Computed values

We ran DFT (r2SCAN) on Zr3GeO8 (I-42m, no. 121) (-2% isotropic strain within the (110) plane) and found that its V/N is 10.7 Å3/atom. As measured, unstrained Zr3GeO8 (I-42m) has a volume of 10.91 Å³/atom (diffraction).
We ran HSE06+BSE on tetragonal ZrO2 (applied [100]–[001] shear of +1.5%) and found that its refractive index n at 589 nm with electron-hole interaction is 2.337. Experimentally, ZrO2 (tetragonal, P42/nmc) has a refractive index of 2.05 (film, visible region, approximate).
When MnCuYGe2 (I-4m2, no. 119) is calculated with PBEsol+SOC, the magnetic moment per atom is 0.65 μB/atom.
When IrRuSrAs2 (I-4m2, no. 119) is calculated with OFR2, the near-Fermi-level density of states (DOS, window half-width ≈ 0.2 eV) is 0.369 states/eV per atom.
We ran PBEsol+SOC on CoPt2Cu (P4/mmm) and found that its theoretical E_g is 0.00 eV.
We ran EV93 on In2Ba2O5 (C2/m, no. 12) (remark: doubtful) and found that its directionally averaged hole effective mass (harmonic mean) is 1.541 m_0.
We ran PET-MAD-S 1.6 (machine-learned potential) on Sc2C3N6 (C2/m, no. 12) (remark: without LO-TO splitting) and found that its highest Γ-point phonon frequency is 2073 cm^-1.
When AlBN2 (Cm, no. 8) (+1.5% isotropic strain within the (001) plane) is calculated with r2SCAN+rVV10 (remark: without LO-TO splitting), the highest Γ-point phonon frequency is 1121 cm^-1.